Task: estimate the HISS result for α-indium(I) chloride (based on the r²SCAN-rVV10 crystal structure).
Answer: calculated min. direct gap 2.79 eV

Task: estimate the r²SCAN0 result for zincblende indium antimonide (F-43m).
Answer: calculated min. direct gap 1.20 eV
Experiment gives it a band gap of 0.17 eV (zincblende, 300 K).

Task: estimate the DFT-PBEsol result for trigonal Bi2Mg2Ca (P-3m1).
Answer: calculated min. direct gap 0.51 eV

Q: What does G0W0 from PBE give for cubic aluminum phosphide (single point on the r2SCAN geometry)?
A: The calculated min. direct gap is 4.16 eV.
As measured, it has a smallest direct gap of 3.6 eV (cubic, 4.2 K, at Γ point).

Task: estimate the revTPSS result for cubic rubidium borohydride (F-43m).
Answer: calculated min. direct gap 6.83 eV

Q: What does r²SCANh give for AgGaTe2 (I-42d)?
A: The calculated min. direct gap is 1.29 eV.
In experiments on it, the band gap is 1.32 eV (chalcopyrite, direct).

Q: What does HSEsol give for orthorhombic Cu3BiS3 (P212121)?
A: The calculated min. direct gap is 1.90 eV.
When Cu3BiS3 (P212121) is measured, the smallest direct gap is 1.18 eV (film, 80 K, optical absorption onset).

Q: What does evGW0 give for K2Hg3Sn2S8 (Aea2) (on the r2SCAN+rVV10 structure)?
A: The calculated min. direct gap is 3.41 eV.

Task: estimate the DFT-HSE06 result for orthorhombic FeBaF4 (Cmc21).
Answer: calculated min. direct gap 3.92 eV

Task: estimate the CAM-B3LYP result for monoclinic Nb2Cs3AsSe11 (Cc) (based on the r²SCAN-rVV10 crystal structure).
Answer: calculated min. direct gap 4.71 eV

Q: What does r²SCAN0 give for YCl3 (C2/m)?
A: The calculated min. direct gap is 7.41 eV.

Task: estimate the an optimally tuned hybrid result for α-magnesium orthosilicate (single point on the r2SCAN geometry).
Answer: calculated min. direct gap 8.65 eV
As measured, it has a band gap of 8.8 eV (forsterite).

Task: estimate the B3LYP result for zincblende indium phosphide (based on the r²SCAN-rVV10 crystal structure).
Answer: calculated min. direct gap 1.60 eV
Measurements on it find a band gap of 1.34 eV (298 K).

Task: estimate the SCAN result for orthorhombic iridium disulfide (Pnma).
Answer: calculated min. direct gap 0.72 eV
Experiment gives it an optical gap of 0.9 eV (orthorhombic, polycrystal, p-type).

Q: What does CAM-B3LYP give for trigonal Bi2SrO6 (P-31m) (single point on the r2SCAN geometry)?
A: The calculated min. direct gap is 5.73 eV.

Task: estimate the HISS result for rocksalt manganese(II) oxide (using the r2SCAN+U-optimized structure).
Answer: calculated min. direct gap 4.69 eV

Task: estimate the QSGW result for 1T-PtS2 (P-3m1) (on the r2SCAN+rVV10 structure).
Answer: calculated min. direct gap 1.58 eV

Task: estimate the G0W0 from HSE06 result for pyrite-type nickel disulfide (Pa-3) (single point on the r2SCAN geometry).
Answer: calculated min. direct gap 2.42 eV

Task: estimate the DFT-PBEsol result for bixbyite scandium oxide.
Answer: calculated min. direct gap 3.86 eV
In experiments on Sc2O3 (Ia-3), the band gap is 5.7 eV.

Task: estimate the B3LYP result for tetragonal thallium selenoiodide (P4/mnc) (based on the r²SCAN-rVV10 crystal structure) (remark: it relaxed far from the starting structure).
Answer: calculated min. direct gap 2.39 eV
When it is measured, the band gap is 1.86 eV.

Task: estimate the HSE06 with spin-orbit coupling result for tetragonal Ag2KSbS4 (I-42m) (based on the r²SCAN-rVV10 crystal structure).
Answer: calculated min. direct gap 2.07 eV

Task: estimate the DFT-HSE06 result for zinc-blende ZnS (F-43m).
Answer: calculated min. direct gap 3.27 eV
In the lab, it shows a band gap of 3.6 eV (β, 0 K).

Q: What does B3LYP give for epsilon-tellurium tetraiodide (based on the r²SCAN-rVV10 crystal structure) (remark: it relaxed far from the starting structure)?
A: The calculated min. direct gap is 2.64 eV.

Q: What does DFT (LDA) give for cubic sodium iodide (Fm-3m)?
A: The calculated min. direct gap is 3.62 eV.
In experiments on it, the band gap is 5.9 eV (rock salt, mostly low-temperature values).